Calculated properties

| formula | symmetry | theory | remark | volume [Å3/atom] | observed |
|---|---|---|---|---|---|
| GeSiO₄ | Pc, monoclinic | GGA-PBEsol | - | 15.3 | - |
| InSbTe3 | R3m | PBE+D3(BJ) | - | 30.5 | - |
| cubic double perovskite barium yttrium tantalate | - | r²SCAN | - | 15.2 | - |
| MgCdZn2Te4 | Cm | MACE-MPA-0 (machine-learned potential) | - | 32.6 | - |
| NaCl-type erbium monoarsenide | - | GGA-PBEsol | not the ground state | 23.4 | volume 23.54 Å³/atom (diffraction) |
| LaMn₂Ir₂As₁₂ | C2/m, monoclinic | PET-OMat-S (machine-learned potential) | - | 18.2 | - |
| zinc-blende SnGe | - | GFN1-xTB (tight binding) | - | 28.3 | - |
| Pd2AsP3 | P1 | GGA-PBEsol | - | 17.2 | - |
| Sn₂S₃Se | Pm, monoclinic | PBE+D3(BJ) | - | 23.4 | - |
| Ge₂Sb₂S₅ | Cm, monoclinic | r²SCAN | - | 24.0 | - |
| CaHF | F-43m | PBE+D3(BJ) | - | 13.3 | - |
| β-YPS | C2/m, monoclinic | GGA-PBEsol | - | 12.9 | volume 12.92 Å³/atom (280 K, diffraction) |
| Ti₂PdNiSi₂ | Pmc2₁, orthorhombic | GGA-PBE | - | 14.1 | - |
| Al2GaB3N3As3 | P-62m | MACE-MPA-0+D3(BJ) (machine-learned potential) | doubtful: it relaxed to a cell whose proportions differ from the given one's by over 8% | 14.2 | - |
| orthorhombic NaO₄Cl | - | GGA-PBE | - | 14.3 | volume 13.58 Å³/atom (diffraction) |
| TaNb₂Ge₆ | C222, orthorhombic | MACE-MPA-0 (machine-learned potential) | - | 16.3 | - |
| skippenite (Bi₂Se₂Te) | R3̄m, rhombohedral | PET-OMat-S+D3(BJ) (machine-learned potential) | - | 30.1 | volume 29.43 Å³/atom (diffraction) |
| Na3TaNb2O9 | P-3m1 | MACE-MPA-0 (machine-learned potential) | - | 12.8 | - |
| InGa₃P₄ | P3m1, trigonal | GGA-PBE | - | 22.2 | - |
| LaIrGe₃ | I4mm, tetragonal | r²SCAN | - | 20.0 | - |
| Pb4S3Te | C2/m | MACE-MPA-0 (machine-learned potential) | - | 29.2 | - |
| In6AlGaN8 | Cm | GFN1-xTB (tight binding) | - | 16.1 | - |
| zinc-blende SiGe | F4̄3m, cubic | GFN1-xTB (tight binding) | - | 23.1 | - |
| WC-type niobium(III) nitride | - | GGA-PBE | - | 10.9 | volume 10.44 Å³/atom (diffraction) |
| Hf₃Zr₂TiC₃N₃ | P31m, trigonal | GGA-PBEsol | - | 11.7 | - |
| LiC₆ | P6/mmm, hexagonal | MACE-MPA-0 (machine-learned potential) | - | 8.5 | - |
| In₂Ga₃Al₃N₈ | Pm, monoclinic | GGA-PBEsol | - | 12.0 | - |
| Al₃PAs₂ | I4̄m2, tetragonal | PET-OMat-S (machine-learned potential) | - | 22.6 | - |
| YVSi₂ | Pmc2₁, orthorhombic | PET-OMat-S (machine-learned potential) | - | 17.5 | - |
| InGa₃AlAs₅ | Imm2, orthorhombic | PET-MAD-S 1.6 (machine-learned potential) | - | 23.9 | - |
| elemental silicon | - | GGA-PBEsol | - | 20.1 | volume 20.02 Å³/atom (298 K, diffraction) |
| YScInN3 | Imm2 | MACE-MPA-0+D3(BJ) (machine-learned potential) | - | 12.8 | - |